Compound & Space group & Case & lab value & Method & Volume [Å³ per atom] \\
\hline
hexagonal close-packed La & - & +2.4% uniaxial strain along [11-20] & unstrained La (Fm-3m): volume = 37.13 Å³/atom (diffraction) & DFT-PBEsol & 35 \\
PdNiGe & P6$_3$/mmc & - & - & PET-OMat-S (machine-learned potential) & 14 \\
ordered In₀.₅Ga₀.₅AlSe₃ & Pm, no. 6 & - & - & DFT-PBEsol & 26 \\
Ti$_2$CoCu & P4/mmm & - & - & DFT-PBEsol & 13 \\
Zr$_2$N$_2$S & P$\bar{3}$m1 & +2.4% biaxial strain in the (11-20) plane & unstrained Zr2N2S (P-3m1): volume = 14.43 Å³/atom (diffraction) & PET-OMat-S+D3(BJ) (machine-learned potential) & 15 \\
Fe2PdNi & P4/mmm & -1.5% biaxial strain in the (001) plane & - & MACE-MPA-0 (machine-learned potential) & 13 \\
FeNi$_3$ & I4/mmm & - & FeNi3 (Pm-3m): volume = 11.14 Å³/atom (diffraction) & DFT-PBE & 11 \\
Zn$_2$SSe & R$\bar{3}$m & - & - & SevenNet-0 (machine-learned potential) & 18 \\